## Co$_{10}$WNb (space group P312), P = 1.5 GPa
SevenNet-0 (machine-learned potential) results
mean atomic volume: 11.6 A^3/atom

## carbon dioxide phase I, P = 1.5 GPa
PET-OMat-S+D3(BJ) (machine-learned potential) results
mean atomic volume: 13.4 A^3/atom
measured: CO2 (Pa-3) at ambient pressure: volume = 14.82 Å³/atom (150 K, diffraction)